{"compound": "indium arsenide (InAs)", "method": "DFT-HSE06", "calculated smallest direct gap [eV]": 0.43, "experimental value": "band gap = 0.36 eV"}
{"compound": "ordered ZnSe0.25S0.75", "space_group": "R3m, rhombohedral", "method": "DFT-HSE06", "calculated smallest direct gap [eV]": 2.72, "calculated band-gap energy (incl. SOC) [eV]": 2.60}